Within HSE06, CsScBiH (P3m1, trigonal) is found to have a computed band gap E_g of 2.4 eV.
CuVO3 (Cmcm) was studied in PBEsol+U, where its computed band gap E_g equals 0.6 eV.
Within HSE06, nickel thiogallate (C2/m, monoclinic) is found to have a computed band gap E_g of 1.8 eV. Experiment gives NiGa2S4 (P-3m1) a band gap of 1.6 eV (0 K, indirect absorption edge against temperature).
InO (I4/mmm) was studied in BEEF-vdW, where its computed band gap E_g equals 0.3 eV.
MgHg4S4Se (R3m, rhombohedral) (+1.6% (0001) biaxial strain, out-of-plane dimension fixed) was studied in HISS, where its computed band gap E_g equals 1.1 eV.
Within AM05, Ta2O5 (Pmmn) (-2% biaxial strain in the (001) plane) is found to have a computed band gap E_g of 2.7 eV. In the lab, unstrained Ta2O5 (phase not stated) shows a band gap of 4.0 eV (approximate).
Within r²SCAN-L, Sr2CrO2Cl2 (I4/mmm, tetragonal) (constrained to the Sr2CoO2Cl2 lattice) is found to have a computed band gap E_g of 1.0 eV.
Within HSE12s, NaAg2AlF6 (Fm-3m, cubic) is found to have a computed band gap E_g of 4.9 eV.
Within HSEsol, Rb2NaInI2Cl2 (P2/m, monoclinic) is found to have a computed band gap E_g of 3.8 eV.
CN (Pnnm, orthorhombic) (uniaxially strained by +1% along [010], zero transverse strain) was studied in WC, where its computed band gap E_g equals 3.9 eV.
Within HSEsol, Cs2NbO3F (I4mm) is found to have a computed band gap E_g of 2.8 eV.
Within HSE06, Sc2S2Te (R3m, rhombohedral) is found to have a computed band gap E_g of 0.7 eV.
silicon(IV) sulfide (Ibam, orthorhombic) (at 6 GPa) was studied in DD-RSH-CAM, where its computed band gap E_g equals 3.8 eV.
LaAuAs (P6_3/mmc, hexagonal) was studied in TM, where its computed band gap E_g equals 0.0 eV.
Within LC-ωPBE, barium aluminum tantalate (Fm-3m, cubic) is found to have a computed band gap E_g of 10.7 eV.
Within HSE06, Al4GeO8 (C2/m, monoclinic) is found to have a computed band gap E_g of 6.0 eV.
gallium sesquisulfide (Cmc2_1, orthorhombic) was studied in HSE06+D3(BJ), where its computed band gap E_g equals 2.6 eV. In the lab, Ga2S3 (Cc) shows a band gap of 2.8 eV.
Within PBEsol+DMFT, palladium diselenide (P2_1/c, monoclinic) (biaxial ε_∥ = -1%, (001) plane) is found to have a computed band gap E_g of 0.0 eV. In experiments on unstrained PdSe2 (distorted pyrite-type orthorhombic, Pbca), the band gap is 0.4 eV.
AuSbO4 (C2/c, monoclinic) was studied in r²SCANh, where its computed band gap E_g equals 3.2 eV.
CdGaPSe (R3m, rhombohedral) was studied in GAM, where its computed band gap E_g equals 0.5 eV.
Cu2ZnSiS2Se2 (Fmm2, orthorhombic) (at 2 GPa) was studied in rev-vdW-DF2, where its computed band gap E_g equals 0.8 eV.
HfMoWC2 (R3m) (on the lattice of HfTiWC2) was studied in HSEsol, where its computed band gap E_g equals 0.0 eV.
KBe2BO3F2 (R32, rhombohedral) (biaxial ε_∥ = -2.25%, (10-10) plane) was studied in MN12-SX, where its computed band gap E_g equals 7.8 eV. Measurements on unstrained KBe2BO3F2 (R32) find an optical gap of 9.7 eV (7 K, lowest).
Mg2Bi2O7 (C2/m, monoclinic) was studied in MS2, where its computed band gap E_g equals 0.7 eV.